{"formula": "half-Heusler MgCuSb", "xc": "PET-OMAD-S (machine-learned potential)", "mean atomic volume [Å^3/atom]": 19.5, "lab value": "volume = 19.55 Å³/atom (diffraction)"}
{"formula": "SrSn2N2", "sg": "R-3m", "xc": "DFT-LDA", "remark": "doubtful: it relaxed to a cell whose proportions differ from the given one's by over 8%", "lowest ω_opt(Γ) (< 0 if imaginary) [1/cm]": 73.08}
{"formula": "In1 S6 Sb2 Sc1", "sg": "R3m, rhombohedral", "case": "+1.5% biaxial strain in the (0001) plane", "xc": "PBE0", "calculated direct band gap [eV]": 1.770}
{"formula": "Ag2 B2 Se1 Te3", "sg": "C2, monoclinic", "xc": "DFT-LDA", "hole effective mass (harmonic mean over directions) [m₀]": 0.201, "ω_max(Γ) of the simulation cell [1/cm]": 562.8}
{"formula": "1T-MoTe2", "sg": "P-3m1", "case": "on the lattice of VTe2", "xc": "rVV10", "electronic DOS in a window of about ±0.2 eV centered on the Fermi energy [states/eV per atom]": 0.654, "Fermi-surface average of v_F [10⁵ m/s]": 2.311}
{"formula": "Na2HgSnSSe3", "sg": "Cm", "xc": "DFT (PBEsol)", "remark": "doubtful", "static dielectric constant κ": 10.9}
{"formula": "MgHg4SeTe4", "sg": "Imm2", "xc": "GAM", "bulk modulus K [GPa]": 28}
{"formula": "TiNiIn intermetallic", "sg": "P-62m, hexagonal", "xc": "DFT (PBEsol)", "formation enthalpy [eV/atom]": -0.31}
{"formula": "Ge1 Si2 Sn3", "sg": "Imm2, orthorhombic", "xc": "LAK", "remark": "doubtful: it includes the strain energy of another functional's geometry", "formation enthalpy [eV/atom]": 0.14}
{"formula": "zircon-type LuVO4", "sg": "I41/amd", "case": "-1% uniaxial strain along [110]", "xc": "r2SCAN meta-GGA", "lowest ω_opt(Γ) (< 0 if imaginary) [1/cm]": 94.11, "average electronic part of the relative permittivity": 4.149, "direction-averaged n(0)": 2.037}
{"formula": "MgZrZn", "sg": "P4/nmm", "case": "+2.4% biaxial strain in the (001) plane", "xc": "DFT (PBEsol)", "remark": "without LO-TO splitting", "highest phonon wavenumber at q = 0 (without LO–TO splitting) [1/cm]": 244}
{"formula": "Sr2AgAuO4", "sg": "C2/m", "xc": "HSE06 hybrid DFT", "lowest ω_opt(Γ) (< 0 if imaginary) [1/cm]": 71.68}
{"formula": "yttrium zirconium oxide (YZrO2)", "sg": "P4/mmm, tetragonal", "xc": "OFR2", "electronic DOS in a window of about ±0.2 eV centered on the Fermi energy [states/eV per atom]": 0.436, "Fermi-surface average of v_F [10⁵ m/s]": 6.296}
{"formula": "Ge1 Na1 O4 Sc1", "sg": "I-4, tetragonal", "xc": "HSE06 hybrid DFT", "calculated direct band gap [eV]": 5.742}
{"formula": "S3 Te1 Zn4", "sg": "R3m, rhombohedral", "case": "-3% uniaxial strain along [0001]", "xc": "vdW-DF3-opt2", "strain energy [meV per atom]": 6.556, "uniaxial stress (tension positive) [GPa]": -3.194}
{"formula": "SrMgZnGa2 intermetallic", "sg": "I-4m2, tetragonal", "case": "+0.75% biaxial strain in the (110) plane", "xc": "HISS", "mean atomic volume [Å^3/atom]": 22.5}